| formula | symmetry | case | method | remark | result | expt. |
|---|---|---|---|---|---|---|
| BaCaSi4 | P6/mmm, no. 191 | - | WC | - | density of states within about 0.4 eV of the Fermi level 0.496 states/eV per atom | - |
| SnTi3C2Se2 | P3m1, no. 156 | - | PET-OMat-S (machine-learned potential) | - | elastic constant C11 197.9 GPa; elastic constant C12 52.36 GPa; elastic constant C13 28.25 GPa; elastic constant C33 63.66 GPa; elastic constant C44 -11.28 GPa | - |
| B5PBi2Sb2 | Imm2, no. 44 | - | mBEEF | - | energy of formation 0.47 eV/atom | - |
| La3NbO7 | Pnma, no. 62 | - | r2SCAN | - | lowest optical phonon at the zone centre (negative if imaginary) 31.49 cm⁻¹; mean electronic relative permittivity 4.579; long-wavelength refractive index (mean over directions) 2.140 | - |
| ScHfP | P4/nmm | - | PBEsol | without LO-TO splitting | top optical phonon 320 cm-1 | - |
| Rb2Li2ZrS4 | C222, no. 21 | - | HSE06 | - | mean electron mass 1.16 m_e | - |
| CdPb2SnS4 | C2/m | - | r2SCAN | - | transverse speed of sound in a polycrystal 2.005 km/s; elastic Debye temperature 229.8 K | - |
| Hf2GaC | R3m, no. 160 | at 8 GPa | r²SCAN+SOC | doubtful: the average over energy may be far from the value at the Fermi level itself, and can even change the other way | density of states within about 0.2 eV of the Fermi level 0.246 states/eV per atom | - |
| TiVN2 | R-3m, no. 166 | -2.4% uniaxial strain along [11-20] | PET-OMAD-S (machine-learned potential) | - | energy relative to the unstrained cell 5.638 meV/atom; uniaxial stress, positive in tension -8.629 GPa | - |
| Sr2FeIr4Ge3 | P-4m2, no. 115 | +0.75% uniaxial strain along [110] | PBEsol+DMFT | - | calculated band gap 0.00 eV | - |
| CsLi2Br3 | P-4m2, no. 115 | - | AM05 | - | lowest optical phonon at the zone centre (negative if imaginary) 45.77 cm⁻¹ | - |
| wurtzite beryllium oxide | - | -3.6% uniaxial strain along [1-100], other dimensions held | r²SCAN+rVV10 | - | hole mass (harmonic mean over directions) 1.088 m_e; energy relative to the unstrained cell 13.89 meV/atom; uniaxial stress, positive in tension -17.78 GPa | - |
| BaRuGa6 | P4/mmm, no. 123 | - | SG4 | - | volume 19.5 Å³/atom | - |
| C3Si | Imm2, no. 44 | - | PBEsol | - | volume 9.1 Å³/atom | - |
| V2Al | I4/mmm, no. 139 | - | PBEsol+DMFT | - | largest lasting moment of a d shell in the paramagnet 0.272 μB; largest instantaneous moment of a d shell 1.901 μB; mass enhancement of the quasiparticles 1.340 | - |
| CsNiF3 (cesium nickel fluoride) | Pm-3m, no. 221 | - | r2SCAN | not the ground state | volume 14.7 Å³/atom | CsNiF3 (P63/mmc): volume = 17.60 Å³/atom (diffraction) |
| C18H10Cl2O2S2 | P-1 | -1.5% uniaxial strain along [100] | HSE06+D3 | - | lattice constant a 3.883 Å; lattice constant b 8.874 Å; lattice constant c 11.30 Å; density 1.690 g/cm³; mean distance to the nearest neighbour 1.264 Å; shortest distance from O to its first shell of neighbours 1.224 Å | C18H10Cl2O2S2 (P-1): a = 3.861, b = 8.825, c = 11.232 Å (single crystal, 130 K, single-crystal X-ray diffraction, on the paper's own axes) |
| InAlPAs | Pmm2, no. 25 | -1.5% uniaxial strain along [001] | PBEsol | - | calculated band gap 1.08 eV | - |
| Au2GaAsSe4 | I-4, no. 82 | - | SCAN+rVV10 | - | calculated smallest direct gap 0.819 eV | - |
| InScS2 | P2 | - | PET-MAD-S 1.6 (machine-learned potential) | - | energy of formation -1.26 eV/atom | - |
| Mo2Ga2C | P63/mmc, no. 194 | - | PBEsol | - | density of states within about 0.2 eV of the Fermi level 0.397 states/eV per atom | - |
| Ba4PbSeI2 | P2/m, no. 10 | -1.5% biaxial strain in the (001) plane | r2SCAN | - | volume 43.8 Å³/atom | - |
| Ti7Te | Fm-3m, no. 225 | at 9 GPa | HSE06 | - | density of states within about 0.2 eV of the Fermi level 0.891 states/eV per atom | - |
| Ta2WCo9 | R3m, no. 160 | +1.5% biaxial strain in the (10-10) plane, other dimensions held | r2SCAN | - | mean distance to the nearest neighbour 2.476 Å; shortest distance from Ta to its first shell of neighbours 2.553 Å; longest distance from Ta to its first shell of neighbours 2.630 Å | - |
| Hf2ZrTiO8 | Pm, no. 6 | +2% uniaxial strain along [001] | PBEsol | - | calculated smallest direct gap 3.617 eV | - |
| Ga6AlN3As4 | Imm2, no. 44 | +3.38% shear strain between [010] and [001] | HSE06 | - | calculated band gap 0.41 eV | - |
| Ru4PtGa5 | P4/mmm | - | HSE06 | - | calculated band gap 0.00 eV | - |
| Ag2CuIn2 | C2/m, no. 12 | +1.5% biaxial strain in the (010) plane | LDA | - | density of states within about 0.2 eV of the Fermi level 0.284 states/eV per atom; energy relative to the unstrained cell 3.935 meV/atom; mean in-plane stress, positive in tension 2.097 GPa | - |
| Si2HCl5 | P21/c | +3.6% uniaxial strain along [001] | r²SCAN+D3(BJ) | - | volume 26.7 Å³/atom | - |
| body-centered cubic vanadium | - | +1% biaxial strain in the (111) plane | r2SCAN | - | volume 13.3 Å³/atom | unstrained V (Im-3m): volume = 13.83 Å³/atom (298 K, diffraction) |
| Fe4Co3Ni | I4/mmm | on the lattice of Fe4Ir3Ni | PBEsol | - | mean distance to the nearest neighbour 2.568 Å; mean distance from the Co site to its 12 nearest neighbours 2.580 Å | - |
| YTaGa | P4/nmm, no. 129 | - | r²SCAN+rVV10 | - | energy of formation -0.44 eV/atom | - |